Calculated properties

* ordered Sn0.5Si0.5O2 (P2_1): GGA-PBE lattice parameter along the a axis 5.323 Å, unit cell dimension b 8.975 Å, cell length c 5.396 Å, calculated density 3.118 g cm⁻³, mean NN distance 1.684 Å, angle β between the conventional lattice vectors a and c 119.4 degrees
* TiCrCl6 (C2), isolated sheet, 1 layer: DFT-LDA magnetic moment per atom 0.5 μB/atom
* ordered Al0.75Ga0.25P (P-43m), neutral aluminum-on-phosphorus antisite defect (Al_P), 32-atom cell, from the pure elements: GGA-PBE formation energy 4.1 eV
* SeS (P4/mmm): PW91 density of states within about 0.2 eV of the Fermi energy 0.480 states/eV per atom, average Fermi velocity 14.46 10⁵ m/s
* Mg3Au (P6_3/mmc): GGA-PBE enthalpy of formation -0.4 eV atom⁻¹
* CSi7 (Pmm2), aluminum-on-carbon substitution (Al_C), 1 in 4: r²SCAN (remark: doubtful) substitution energy -0.2 eV
* rutile-type ZrO2, under +1% of biaxial strain in the (001) plane: HSE computed largest energy gap near the Fermi level 5.163 eV, computed energy gap between occupied and unoccupied states 5.163 eV; vs experiment: unstrained ZrO2 (phase not stated): band gap 5.7 eV (approximate)
* Si3Ge3N8 (Pm), neutral N vacancy (site 2 of 8), 28-atom cell: r²SCAN computed largest energy gap near the Fermi level 1.612 eV, computed energy gap between occupied and unoccupied states 0.973 eV
* ordered Ge0.8Si0.2 (Cm), aluminum-on-germanium substitution (Al_Ge) (site 1 of 8), 1 in 24: GGA-PBE (remark: doubtful) substitution energy 0.3 eV
* Cs3HBr2(11-20) (P-6m2), 9.8 Å film: GGA-PBE surface energy γ 0.1 J m-2
* SnGeSSe (Pm), sheet, 1 layer: rVV10 mean NN distance 2.575 Å, thickness excluding van der Waals radii 2.718 Å, lattice parameter along the a axis 4.057 Å, unit cell dimension b 4.353 Å
* α-GeSe (Pnma), sheet, 1 layer: HSE06@PBE computed energy gap 1.6 eV; vs experiment: GeSe (Pnma): band gap 1.26 eV (nanostructure, 4 layers, diffuse reflectance)
* ilmenite-type ZnTiO3 (R-3), (0001) surface, 9.2 Å film: r²SCAN conduction band minimum below the vacuum level 3.2 eV
* antifluorite Rb2Se (Fm-3m): HSE06@PBE computed energy gap 2.7 eV
* Al4SiO8(001) (C2/m), 14.8 Å film: RPBE (remark: doubtful: it includes the strain energy of another functional's geometry) surface energy γ 1.7 J m-2
* rock-salt RbF (Fm-3m), (001) surface, 16.8 Å film: WC (remark: doubtful: it includes the strain energy of another functional's geometry) surface energy γ 0.1 J m-2